First-principles data

Formula & Space group & Case & Theory & Remark & Result & experimental value \\
\hline
B2 RhIn & - & - & SevenNet-0 (machine-learned potential) & - & average volume per atom 17 A^3/atom & volume 16.32 Å³/atom (diffraction) \\
CaSiSeO$_{6}$ & No. 149 & - & WC & - & calculated energy band gap 3.1 eV & - \\
IrSnTe$_{4}$ & No. 10 & 67% unlike-species pairs, P2/m ordering & HISS & - & density of states N(E) averaged over approximately E$_{F}$ ± 0.4 eV 0.295 states/eV per atom & - \\
4H-germanium & - & - & GFN1-xTB (tight binding) & without LO-TO splitting & highest Γ-point phonon frequency 231 cm^-1 & Ge (diamond, Fd-3m): highest zone-centre phonon 300.7 cm⁻¹ (single crystal, 298 K, Raman scattering) \\
SnGeSeTe & Pmmm & at 1 GPa & r²SCAN & - & average volume per atom 27 A^3/atom & - \\
InBr (indium monobromide) & No. 63 & - & GGA-PBEsol & - & longest Br–X distance (X = first-shell neighbor) 3.210 angstrom & - \\
Nb4VCo5 & P4/mmm & - & SevenNet-l3i5 (machine-learned potential) & - & stiffness matrix element C11 171.2 GPa; stiffness matrix element C12 175.7 GPa; stiffness matrix element C13 178.9 GPa; stiffness matrix element C33 209.1 GPa; stiffness matrix element C44 38.23 GPa & - \\
NdAs2O4Cl & P4/mmm & - & GGA-PBEsol & - & calculated density 5.829 g cm⁻³; mean distance to the closest neighbouring atom 2.223 angstrom; unit-cell edge length a 3.664 angstrom; unit cell dimension c 8.351 angstrom; avg. NN distance at the As site (4 neighbors) 2.047 angstrom & - \\
AgCu & P4/mmm & - & OFR2 & - & calculated energy band gap 0.0 eV & - \\
Y$_{6}$In$_{2}$N & No. 225 & - & r²SCAN & - & E$_{f}$ -0.8 eV/atom & - \\
ScSe$_{2}$ & No. 12 & - & GGA-PBEsol & - & G$_{H}$ 27.77 GPa; VRH-averaged elastic modulus E 69.29 GPa; Hill-averaged Poisson ratio 0.247; longitudinal acoustic velocity (polycrystalline average) 4.134 km/s; transverse elastic wave velocity in the polycrystal 2.395 km/s; Debye temperature from elastic constants 277.5 K & - \\
NiAuAgIn2 & P3m1 & -3% uniaxial strain along [11-20] & r²SCAN & - & unit-cell edge length a 4.516 angstrom; unit cell dimension c 5.543 angstrom; calculated density 10.36 g cm⁻³; mean distance to the closest neighbouring atom 2.684 angstrom; minimum first-shell coordination distance d$_{min}$ of Ni 2.609 angstrom; longest Ni–X distance (X = first-shell neighbor) 3.274 angstrom & - \\
TiZnAl & No. 194 & +1% uniaxial deformation along [1$\bar{1}$00] & GGA-PBEsol & doubtful & density of states N(E) averaged over approximately E$_{F}$ ± 0.2 eV 0.509 states/eV per atom & - \\
LiVRhTl & No. 216 & - & GGA-PBEsol & doubtful & ⟨ε$_{∞}$⟩ 41.02; polarization-averaged long-wavelength refractive index 6.404 & - \\
Cs2InBiI6 & Fm-3m & - & DFT-LDA & - & calculated energy band gap 0.0 eV & - \\
Pb$_{3}$LaSe$_{4}$ & No. 65 & - & WC & - & density of states N(E) averaged over approximately E$_{F}$ ± 0.2 eV 0.383 states/eV per atom & - \\
MnCo$_{2}$Ge & No. 225 & (111) biaxial strain, ε = -1% & r²SCAN & - & density of states N(E) averaged over approximately E$_{F}$ ± 0.2 eV 0.310 states/eV per atom; Fermi-surface average of v$_{F}$ 5.462 10⁵ m/s; spin polarisation in the vicinity of the Fermi level 81.25 %; largest atomic spin magnetic moment 3.233 μ_B; strain energy E$_{s}$ 3.425 meV/atom; half-trace of the in-plane stress tensor (compression negative) -4.707 GPa & unstrained MnCo2Ge (Fm-3m): ordered moment 3.25 μB (for Mn, XMCD) \\
Cr4MgGa & P4/nmm & on the lattice of Cr4AlGa & r²SCAN+rVV10 & doubtful & spin polarisation in the vicinity of the Fermi level 10.17 %; largest atomic spin magnetic moment 2.440 μ_B & - \\
GaN (gallium(III) nitride) & No. 136 & - & MACE-MPA-0 (machine-learned potential) & - & G$_{H}$ 81.26 GPa; VRH-averaged elastic modulus E 203.6 GPa; stiffness matrix element C11 212.0 GPa; stiffness matrix element C12 89.87 GPa; stiffness matrix element C13 79.71 GPa; stiffness matrix element C33 328.9 GPa & GaN (P63mc): Young's modulus 295 GPa (nanoindentation); GaN (hexagonal, P63mc): shear modulus 121 GPa (Voigt average of measured single-crystal stiffnesses) \\
LaHgGa & No. 194 & - & HSE & doubtful: it includes the strain energy of another functional's geometry & E$_{f}$ -0.6 eV/atom & - \\
LaCoSnN & No. 129 & - & MACE-MPA-0 (machine-learned potential) & - & average volume per atom 18 A^3/atom & - \\
ordered CsLaTe$_{0.5}$Se$_{1.5}$ & No. 156 & (11$\bar{2}$0) biaxial strain, ε = +1% & PBE0 & - & calculated lowest direct band-gap energy E$_{dir}$ 3.497 eV & - \\
BaP$_{2}$O$_{6}$ (barium metaphosphate) & No. 15 & - & GGA-PBEsol & - & E$_{f}$ -2.5 eV/atom & - \\
CsPbSiO$_{3}$F & No. 187 & - & GGA-PBEsol & - & calculated energy band gap 3.3 eV & - \\
Y$_{2}$NiZn$_{3}$ & No. 25 & lattice fixed to that of La$_{2}$NiZn$_{3}$ & optB86b-vdW+U+SOC & - & density of states N(E) averaged over approximately E$_{F}$ ± 0.2 eV 0.816 states/eV per atom & - \\
UNi$_{4}$Al & No. 216 & (001) biaxial strain, ε = +3% & HSE & - & calculated energy band gap 0.0 eV & - \\
BaMoW$_{2}$Se$_{3}$ & No. 11 & - & GGA-PBEsol & - & density of states N(E) averaged over approximately E$_{F}$ ± 0.4 eV 0.407 states/eV per atom & - \\
Ca3Y3As2PS3 & Cm & - & r²SCAN & - & hole conductivity effective mass (directional harmonic mean) 0.432 mₑ & - \\
Nb$_{3}$MoCo$_{2}$Cu$_{2}$ & No. 99 & - & GGA-PBEsol & without LO-TO splitting & highest Γ-point phonon frequency 244 cm^-1 & - \\
BeMn3Te4 & P-4m2 & +2.25% uniaxial strain along [110], other dimensions held & r²SCAN & - & conduction-band effective mass 2.52 mₑ & - \\
GeIn$_{4}$STe$_{6}$ & No. 164 & - & r²SCAN+rVV10 & - & E$_{f}$ -0.3 eV/atom & - \\
ordered Nb$_{2.5}$Ta$_{0.5}$W$_{2}$ & No. 123 & - & SevenNet-l3i5 (machine-learned potential) & - & G$_{H}$ 37.59 GPa; VRH-averaged elastic modulus E 106.8 GPa; stiffness matrix element C11 287.8 GPa; stiffness matrix element C12 197.1 GPa; stiffness matrix element C13 192.5 GPa; stiffness matrix element C33 279.8 GPa & - \\